Computed values

We ran B3PW91 on Cd2Hg2S3Te [Pm] (remark: doubtful: the run may have ended in a false, metastable or unconverged electronic or spin state) and found that its calculated electronic band gap is 0.22 eV. We ran r2SCAN+SOC on SrCuGe [P-6m2] and found that its density of states within about 0.2 eV of the Fermi energy is 0.564 states/eV per atom and its average band velocity magnitude at E_F is 5.121 10⁵ m/s. We ran GGA-PBEsol on Mg2AgZn2Hg [C2/m] and found that its S-wave velocity of the polycrystalline material is 2.174 km s⁻¹ and its θ_D from the mean sound velocity is 276.1 K. When SiH3Cl [Cmc21] (external pressure of 4 GPa) is calculated with MACE-MPA-0+D3(BJ) (machine-learned potential), the lowest optical-branch frequency at the BZ center (negative for an imaginary mode) is 103.8 1/cm. When NiSi [C2/m] is calculated with r²SCAN, the density of states within about 0.2 eV of the Fermi energy is 0.381 states/eV per atom and the average band velocity magnitude at E_F is 8.109 10⁵ m/s. When InGaSSe [R3m] is calculated with vdW-DF3-opt1, the ΔE_f is -0.55 eV/atom. When Zn2SnSiAs2P2 [P1] is calculated with r2SCAN+D3(BJ)-ATM, the CBM effective mass is 0.38 m_e. We ran r²SCAN on HgBe2S2Se [R3m] and found that its calculated minimum direct energy gap is 0.664 eV. When YLuVAsO8 [I-4m2] is calculated with GGA-PBEsol, the G_H is 55.68 GPa, the modulus of elasticity (Hill average) is 147.6 GPa, the elastic constant C11 is 252.0 GPa, the elastic constant C12 is 47.88 GPa, the elastic constant C13 is 93.07 GPa and the elastic constant C33 is 321.3 GPa. We ran HISS on Nb3VP4 [P3m1] and found that its volume is 15.1 Å³/atom. When Ti2GaN [R-3m] is calculated with r²SCAN, the ρ_0λ within the basal plane is 15.35 10⁻¹⁶ Ω m², the ρ_0 × λ (∥ c) is 15.31 10⁻¹⁶ Ω m² and the total energy with respect to the P63/mmc structure is 52.15 meV per atom. We ran r²SCAN on TiTaNb2W4 [C2/m] and found that its room-temperature resistivity is 17.3 μΩ·cm. When B5P2AsSb2 [R3m] is calculated with r²SCAN, the CBM effective mass is 0.34 m_e. When Be2Zn2Se3Te [R3m] is calculated with r2SCAN+rVV10, the ΔE_f is -0.71 eV/atom. When AgI [Cmme] is calculated with rVV10 (remark: without LO-TO splitting), the highest-frequency Γ mode without LO–TO splitting is 196 1/cm. In the lab, AgI (P63mc) shows a highest zone-centre phonon of 112 cm⁻¹ (nanostructure, Raman scattering). When Ba2PtCuSb2 [P-6m2] is calculated with GGA-PBEsol (remark: doubtful), the room-temperature resistivity is 52.6 μΩ·cm. We ran CHGNet 0.3.0 (machine-learned potential) on Ni3ZnC [Pm-3m] and found that its lowest optical-branch frequency at the BZ center (negative for an imaginary mode) is 50.02 1/cm. We ran r²SCAN on CsRb5Au2Br4 [C2/m] (biaxially strained by -1% in the (001) plane) and found that its total (electronic + ionic) dielectric constant is 5.2. We ran r²SCAN on Pb5SnS5Te [P3m1] and found that its volume is 29.1 Å³/atom. When CeHCl2 [P63/mmc] is calculated with r2SCAN+D3(BJ) (remark: doubtful: the cell isn't fully relaxed), the net magnetization is 0.25 μB per atom. We ran GGA-PBEsol on Rb4SeTe [R-3m] ((11-20) plane strained biaxially by -3.6%, remaining dimensions unchanged) and found that its strain energy is 12.87 meV per atom and its half-trace of the in-plane stress tensor (compression negative) is -1.350 GPa. When Cu2Hg2In2TeS5 [P1] is calculated with MACE-MPA-0 (machine-learned potential), the B_0 is 51 GPa. We ran GGA-PBEsol on Ta2Pd [I4/mcm] (remark: without LO-TO splitting) and found that its highest-frequency Γ mode without LO–TO splitting is 338 1/cm. We ran GGA-PBEsol on BaYZn2Ge2 [P-3m1] (remark: doubtful) and found that its ρ_0 × λ (∥ c) is 37.77 10⁻¹⁶ Ω m².